Simulation summary

monoclinic ordered ScTa0.5Nb0.5O4 (Cm, #8); DFT (LDA); direction-averaged hole mass m_h (harmonic mean) 6.914 mₑ
skippenite (Bi2Se2Te) (R-3m, #166), 2D form, 1 ML; DFT (LDA); ionisation energy 6.11 eV
alpha-titanium (P63/mmc, #194), (0001)-oriented surface, slab thickness = 9.2 Å; DFT (LDA); electron work function 4.69 eV [experimental value: work function 4.45 eV ((0001) face)]
orthorhombic ordered TaW0.5Mo0.5P2 (Amm2, #38), arsenic-on-phosphorus substitution (As_P) (next to 1 Mo, 4 Ta and 1 W), 1-in-12 replacement; DFT-r2SCAN; cell length a 3.282 angstrom; b 6.514 angstrom; c lattice constant 11.39 angstrom; average distance from the impurity site to the 6 nearest atoms 2.552 angstrom; volume change per atom 0.908 %
Al2PAs (Pmn21); GFN1-xTB (tight binding); K_0 69 GPa
PdTe2, (10-10) film, about 10 Å thick; DFT (LDA); electron work function 5.04 eV
Ga3AsSb2 (I-4m2), (100) surface, 8.4 Å film; DFT-PBEsol; ionisation energy 4.57 eV
orthorhombic LiC (Immm, #71), (100)-oriented surface, slab thickness = 9.1 Å; DFT-PBE; ionisation energy 5.99 eV
monoclinic Al2GeSiO7 (Cm, #8), (010)-oriented surface, slab thickness = 11.8 Å; DFT-r2SCAN; CBM depth below vacuum 3.71 eV
monoclinic SnPbGe2Se4 (Pm, #6); rVV10; average distance from Sn to its 3 nearest neighbors 2.803 angstrom; average distance from Pb to its 3 nearest neighbors 2.927 angstrom
half-Heusler NiMnSb (F-43m), neutral Mn-on-Ni antisite, 24-atom cell; DFT-r2SCAN; average DOS within approximately ±0.4 eV of the Fermi level 0.396 states/eV per atom; spin polarisation of the electronic states near the Fermi level 22.87 %; net spin magnetisation per cell 33.15 Bohr magnetons; maximum spin magnetic moment on a single atom 3.893 Bohr magnetons
trigonal GeSi2 (P3m1, #156), phosphorus-on-silicon substitution (P_Si) (site 1 of 8), 1-in-32 replacement; DFT-PBEsol; ΔE_sub 0.28 eV
cubic Rb4GeS4 (P-43m, #215), neutral germanium vacancy (V_Ge), 36-atom supercell, elemental reference states; DFT-PBEsol; formation energy 5.75 eV
orthorhombic TiVSi4 (F222, #22), (110)-oriented surface, slab thickness = 6.1 Å; DFT-PBEsol; average DOS within approximately ±0.2 eV of the Fermi level 0.862 states/eV per atom
Mg5ZnO6 (Cmmm), (010) surface, 6.3 Å film; DFT-PBEsol; CBM depth below vacuum 2.13 eV
tetragonal TiTaAl6 (P4/mmm, #123), neutral nitrogen in an interstitial position (N_i), periodic cell with 32 atoms; DFT-PBEsol; average DOS within approximately ±0.4 eV of the Fermi level 0.292 states/eV per atom
hexagonal ZrN (zirconium nitride) (P63/mmc, #194); rSCAN; average DOS within approximately ±0.4 eV of the Fermi level 0.255 states/eV per atom
monoclinic SnSSe (Cm, #8), bismuth-on-tin substitution (Bi_Sn) (next to 3 S and 3 Se), doped with 12.5% bismuth; PBE+D3(BJ) (remark: doubtful: the moment doesn't fit the electron count, so bands are partly filled on this k-mesh); net spin magnetisation per cell 0.552 Bohr magnetons; maximum spin magnetic moment on a single atom 0.058 Bohr magnetons
PbCl2 (lead chloride), 2D form; DFT-HSE06; ionisation energy 8.05 eV
rhombohedral Pb2CGe (R3m, #160); DFT-PBEsol; cell length a 4.046 angstrom; c lattice constant 20.91 angstrom; mass density 8.387 g cm⁻³; mean distance to the closest neighbouring atom 2.411 angstrom; shortest interatomic distance 2.280 angstrom
tetragonal GaAl2N2As (I-4m2, #119), (100)-oriented surface, slab thickness = 5.1 Å; DFT-PBEsol; electron work function 3.99 eV
rutile-type zirconia; DFT-HSE06; calculated bandgap energy 5.24 eV [experimental value: ZrO2 (phase not stated): band gap 5.8 eV (indirect)]
tetragonal NiSe (nickel selenide) (P4/nmm, #129), 2D form, thickness of 4 layers; DFT (LDA); electron work function 4.75 eV
Pb2CdS2Se (P3m1), Bi substituting for Cd, 1 in 4; SevenNet-0 (machine-learned potential); ΔE_sub 0.29 eV